Bulk modulus: theory against experiment

### B2 RbI
| source | value | notes |
|---|---|---|
| GGA-PBEsol | 13.73 GPa | calculated |
| r2SCAN+rVV10 | 15.6 GPa | calculated |
| GGA-PBE | 11.18 GPa | calculated |
| experiment | 10.1 GPa | CsCl structure, high-pressure phase, equation-of-state fit extrapolated to zero pressure, high-pressure X-ray diffraction |
| experiment | 13.7 GPa | extrapolated to zero pressure, where this structure is unstable, at 300 K, by x-ray diffraction under compression, on a polycrystal |

### CeRu4Sb12 (Im-3)
| source | value | notes |
|---|---|---|
| LDA | 113 GPa | calculated |
| GGA-PBE | 94.9 GPa | calculated |
| r²SCAN | 103 GPa | calculated |
| experiment | 96.6 GPa | filled skutterudite, single crystal, 4.2 K, ultrasonic phase comparison |

### PbCl2-type ThS2
| source | value | notes |
|---|---|---|
| r²SCAN | 96 GPa | calculated |
| experiment | 195 GPa | - |

### LiFeAs (P4/nmm)
| source | value | notes |
|---|---|---|
| GGA-PBEsol | 70 GPa | calculated |
| r²SCAN | 51 GPa | calculated |
| experiment | 57.3 GPa | powder, X-ray diffraction in a helium-loaded diamond anvil cell |

### vacancy-ordered double perovskite Cs2TeBr6
| source | value | notes |
|---|---|---|
| HSE | 7.6 GPa | calculated |
| r²SCAN | 11.49 GPa | calculated |
| GGA-PBEsol | 11.63 GPa | calculated |
| experiment | 14 GPa | powder, synchrotron X-ray diffraction to 10.3 GPa in neon |

### Gd2Ti2O7 (Fd-3m)
| source | value | notes |
|---|---|---|
| r²SCAN | 202 GPa | calculated |
| r2SCAN+U | 201 GPa | calculated |
| experiment | 176 GPa | high-pressure X-ray diffraction |

### HfS2 (P-3m1)
| source | value | notes |
|---|---|---|
| r²SCAN | 28 GPa | calculated |
| experiment | 31.9 GPa | - |

### PbV2O6 (Pnma)
| source | value | notes |
|---|---|---|
| r²SCAN | 81.9 GPa | calculated |
| experiment | 86.1 GPa | synchrotron powder X-ray diffraction under pressure in neon |

### barite (BaSO4)
| source | value | notes |
|---|---|---|
| PBE0 | 53.7 GPa | calculated |
| HSE | 53.4 GPa | calculated |
| r²SCAN | 58.6 GPa | calculated |
| experiment | 58.9 GPa | barite, isotropic polycrystal average |

### MgF2 (Pbcn)
| source | value | notes |
|---|---|---|
| GGA-PBEsol | 94.72 GPa | calculated |
| revPBE+D3 | 88.06 GPa | calculated |
| r²SCAN | 102 GPa | calculated |
| experiment | 69 GPa | α-PbO2 type |

### L12 LaSn3 (Pm-3m)
| source | value | notes |
|---|---|---|
| GGA-PBE | 54.18 GPa | calculated |
| PET-OMAD-S (machine-learned potential) | 58.49 GPa | calculated |
| GGA-PBEsol | 63.55 GPa | calculated |
| experiment | 51.5 GPa | 295 K, from elastic constants of the neutron phonon dispersion |

### farringtonite-type Co3(PO4)2 (P21/c)
| source | value | notes |
|---|---|---|
| r2SCAN+U | 87 GPa | calculated |
| r2SCAN+U+rVV10 | 89 GPa | calculated |
| experiment | 75 GPa | farringtonite-type monoclinic, 300 K, high-pressure powder XRD |

### Cr2O3 (R-3c)
| source | value | notes |
|---|---|---|
| PBE0 | 240 GPa | calculated |
| GGA-PBEsol | 221 GPa | calculated |
| r²SCAN | 234 GPa | calculated |
| experiment | 234 GPa | - |

### cubic V3Si
| source | value | notes |
|---|---|---|
| HSE | 212 GPa | calculated |
| r²SCAN | 206 GPa | calculated |
| LDA | 224 GPa | calculated |
| experiment | 176 GPa | 300 K |
| experiment | 177 GPa | - |

### rutile-type FeF2
| source | value | notes |
|---|---|---|
| GGA-PBE | 95.2 GPa | calculated |
| PBE0 | 104 GPa | calculated |
| GGA-PBEsol | 108 GPa | calculated |
| experiment | 99.6 GPa | rutile, isothermal, ultrasonic |
| experiment | 100 GPa | rutile, single crystal, 298 K, isothermal, K' fixed at 4.65, X-ray diffraction compression |
| experiment | 103.7 GPa | 298 K, from measured elastic constants |
| experiment | 101 GPa | rutile, ultrasonic |

### monoclinic ZnWO4
| source | value | notes |
|---|---|---|
| HSE | 147 GPa | calculated |
| r²SCAN | 161 GPa | calculated |
| GGA-PBE | 129 GPa | calculated |
| experiment | 145 GPa | wolframite |